Simulation summary

| Compound | Symmetry | System | Theory | Remark | Result | observed |
|---|---|---|---|---|---|---|
| Cd$_4$ZnHgSe$_5$Te | Cm, monoclinic | ε_[001] = -3%, uniaxial | HSE06 | - | mean atomic volume 29 A^3/atom | - |
| Mn$_4$TaNbO$_9$ | P3c1, trigonal | using the Mg$_4$TaNbO$_9$ cell parameters | HSE06 | - | theoretical band gap 2.7 eV | - |
| VNbCN | C2/m, monoclinic | - | PET-MAD-S 1.6 (machine-learned potential) | without LO-TO splitting | highest-frequency Γ mode without LO–TO splitting 637 cm^-1 | - |
| Pb4SSe2Te | C2/m | -1.5% biaxial strain in the (001) plane | PBEsol | doubtful: the gap is so narrow that the bands may be crossed or inverted | theoretical band gap 0.0 eV | - |
| ordered Mg$_{0.5}$Zn$_{0.5}$Se | Pmn2$_1$, orthorhombic | - | HSE06 | - | energy relative to the Pmc21 ordering -0.033 meV per atom | - |
| Ca$_2$La$_2$Pd$_2$CuAg | Cm, monoclinic | at a pressure of 1 GPa | HSE06 | - | theoretical band gap 0.0 eV | - |
| NaNbO3 | P4mm | - | HSE06 | - | mean atomic volume 12 A^3/atom | NaNbO3 (Pbcm): volume = 11.88 Å³/atom (diffraction) |
| Sc$_2$CrCo$_9$ | P4/mmm, tetragonal | - | PBEsol | doubtful | crystal density 8.062 g cm⁻³; mean nearest-neighbour distance 2.466 Å; cell parameter a 3.584 Å; c-axis lattice parameter 10.78 Å; ⟨d$_{NN}$⟩ (Co site, 12-fold coordination) 2.538 Å | - |